Within DFT-PBEsol, the (11-20) surface plane of InBNSb (P3m1) (7.2 Å film) is found to have a conduction band minimum below the vacuum level of 4.2 eV.

Within r2SCAN+D3(BJ), the neutral Ge vacancy in Ca2Ge (dicalcium germanide) (Fm-3m) (48-atom cell) (remark: doubtful: the moment doesn't fit the electron count, so bands are partly filled on this k-mesh) is found to have a total spin magnetic moment of the cell of 1.248 Bohr magnetons and a maximum site-projected spin moment of 0.015 Bohr magnetons.

NiCoSi2 (Pmc21) was studied in DFT (r2SCAN), where its cell length a equals 3.158 Å, its b lattice parameter equals 5.749 Å and its c-axis lattice parameter equals 5.149 Å.

Within DFT-PBE, PbAg3Y3Si2 (P-6) (remark: doubtful: the average over energy may be far from the value at the Fermi level itself, and can even change the other way) is found to have a density of states within about 0.4 eV of the Fermi energy of 0.238 states/eV per atom.

Within DFT-PBEsol, the (10-10) surface plane of C14 Cr2Ta (12.6 Å film) (remark: doubtful) is found to have a workfunction of 4.4 eV.

Bi on the Ge site (site 2 of 2) in 4H-germanium carbide (under -2% of biaxial strain in the (0001) plane, 1 in 16) was studied in MS2, where its calculated widest gap in the density of states around EF equals 1.207 eV and its calculated highest occupied to lowest unoccupied eigenvalue gap equals 0.000 eV.

Bi on the Ta site in VNbTaN3 (R3) (1 in 4) was studied in DFT-PBE, where its density of states within about 0.4 eV of the Fermi energy equals 0.203 states/eV per atom.

The (010) surface plane of WZrGe2Si2 (Amm2) (9.5 Å film) was studied in r2SCAN+D3(BJ) (remark: doubtful: it includes the strain energy of another functional's geometry), where its surface energy per unit area equals 1.9 J/m2.

Within DFT-PBE, Ga on the Sn site in a sheet of SnZrSe4 (1 in 6) (remark: doubtful: it includes the strain energy of another functional's geometry) is found to have an energy of substitution of 0.0 eV.

The (100) surface plane of AlYLiSi2 (Imm2) (6.0 Å film) was studied in DFT-PBE, where its density of states within about 0.2 eV of the Fermi energy equals 0.537 states/eV per atom.

SrZnO2 (strontium zincate) (Pnma) was studied in DFT-PBEsol, where its calculated electronic band gap equals 2.2 eV. When SrZnO2 (Pnma) is measured, the band gap is 3.95 eV (nanostructure, optical absorption edge).

Within optB88-vdW, the (100) surface plane of β-strontium disilicide (6.6 Å film) (remark: doubtful) is found to have a density of states within about 0.2 eV of the Fermi energy of 0.482 states/eV per atom.

Within DFT-PBE, a sheet of In6TeSe3S2 is found to have a VBM depth below vacuum of 5.9 eV.

Within DFT-PBE, Pt3S2Se4 (P-3m1) is found to have a density of states within about 0.4 eV of the Fermi energy of 0.212 states/eV per atom.

Within DFT-PBE, Sn on the Si site in Ni3CoSi8 (Pm-3m) (1 in 16) is found to have a density of states within about 0.4 eV of the Fermi energy of 0.237 states/eV per atom.

alpha′-InAg3 (Pm-3m) was studied in DFT (LDA), where its density of states within about 0.4 eV of the Fermi energy equals 0.313 states/eV per atom.